Simulation summary

Formula; Space group; Case; experiment; Functional; Remark; Result
Ca4Au4AsP3; Imm2; -; -; DFT (PBEsol); -; lowest optical-branch frequency at the BZ center (negative for an imaginary mode) 41.62 1/cm
Cs2K2CdP2 (cesium potassium cadmium phosphide); R-3m; -; -; SCAN; -; electron band mass 0.32 m_e
Zr4AlAsN2; P-6m2; using the Ti4AlAsN2 cell parameters; -; DFT (PBEsol); -; mean density of states in a window of roughly ±0.2 eV centred on E_F 0.310 states/eV per atom
Ca3Ag; P-6m2; -; -; hybrid DFT (HSE06); -; E_form -0.05 eV per atom
intermetallic Zn7Al; Fm-3m; -; -; PET-MAD-S 1.6 (machine-learned potential); -; "arithmetic mean of the Voigt and Reuss shear moduli 16.74 GPa; Young's modulus (Voigt–Reuss–Hill average) 46.65 GPa; elastic stiffness constant C11 134.3 GPa; elastic stiffness constant C12 42.19 GPa; elastic stiffness constant C44 7.13 GPa; ν_VRH 0.393"
Cu3Sn; P63/mmc; -; Cu3Sn (Cmcm): resistivity = 8.93 μΩ cm (polycrystal, 295 K, van der Pauw); DFT (r2SCAN); -; ρ(300 K) 7.3 micro-ohm cm
TlAlPAs; R3m; -; -; PET-OMAD-S (machine-learned potential); -; "elastic stiffness constant C44 24.65 GPa; ν_VRH 0.291; polycrystalline longitudinal elastic wave velocity v_l 4.215 km s⁻¹; transverse elastic wave velocity in the polycrystal 2.288 km s⁻¹; Debye temperature derived from elastic moduli 260.2 K"
BaV2P2; I4/mmm; -; -; DFT (PBEsol); without LO-TO splitting; highest-frequency Γ mode without LO–TO splitting 387 1/cm
MgTeO4; I-4; -; -; MACE-MPA-0+D3(BJ) (machine-learned potential); -; cell volume per atom 20.8 Å³ per atom
In3Al2P2Sb3; R3m; +3% biaxial strain in the (0001) plane; -; DFT (PBEsol); without LO-TO splitting; highest-frequency Γ mode without LO–TO splitting 411 1/cm
CaZn2SeO6; R3; -; -; r2SCAN+D3(BJ); doubtful; m_h* (harmonic average over directions) 5.112 m_e
Ta2WVC4; Cmmm; -; -; OFR2; -; mean density of states in a window of roughly ±0.2 eV centred on E_F 0.449 states/eV per atom
Cd3ZnTe4 (cadmium zinc telluride); P-4m2; -; -; PET-MAD-S 1.6 (machine-learned potential); -; E_form -0.58 eV per atom
TiPd2O6 (titanium palladium oxide); P-31m; -; -; MACE-MPA-0 (machine-learned potential); without LO-TO splitting; highest-frequency Γ mode without LO–TO splitting 653 1/cm
intermetallic LaZnGa; Ima2; -; -; hybrid DFT (HSE06); doubtful: it includes the strain energy of another functional's geometry; E_form -0.61 eV per atom
zirconium germanate; I4_1/a; (100) biaxial strain, ε = +1.6%; -; PET-OMAD-S (machine-learned potential); -; "total energy per atom referenced to zero strain 5.750 meV per atom; half-trace of the in-plane stress tensor (compression negative) 5.386 GPa"
AlPbO3; P-31m; -; -; hybrid DFT (HSE06); -; computed bandgap 1.44 eV
MgCd2ZnTe4 (magnesium cadmium zinc telluride); R3m; -; -; SevenNet-l3i5+D3(BJ) (machine-learned potential); -; E_form -0.47 eV per atom
Ga2TeSSe; Cc; -; -; DFT (r2SCAN); -; cell volume per atom 29.0 Å³ per atom
RbCsGaF5; Pmmm; -; -; DFT (PBEsol); -; electron band mass 0.56 m_e
ScZrSnC (scandium zirconium tin carbide); P-3m1; -; -; WC; -; mean density of states in a window of roughly ±0.2 eV centred on E_F 0.450 states/eV per atom
Al2NP; P3m1; -; -; PET-OMat-S (machine-learned potential); -; "elastic stiffness constant C44 54.34 GPa; ν_VRH 0.274; calculated Vickers hardness (empirical relation) 9.060 GPa; polycrystalline longitudinal elastic wave velocity v_l 8.462 km s⁻¹; transverse elastic wave velocity in the polycrystal 4.720 km s⁻¹; Debye temperature derived from elastic moduli 630.9 K"
monoclinic BaBiO3; C2/m; +1% biaxial strain in the (001) plane; unstrained BaBiO3 (monoclinic distorted perovskite, C2/m): highest zone-centre phonon = 570 cm⁻¹ (Raman scattering); DFT (PBEsol); without LO-TO splitting; highest-frequency Γ mode without LO–TO splitting 469 1/cm
delafossite copper gallium oxide; -; uniaxially strained by -0.8% along [0001]; -; DFT (PBEsol); -; "total energy per atom referenced to zero strain 0.979 meV per atom; tension-positive uniaxial stress -3.439 GPa"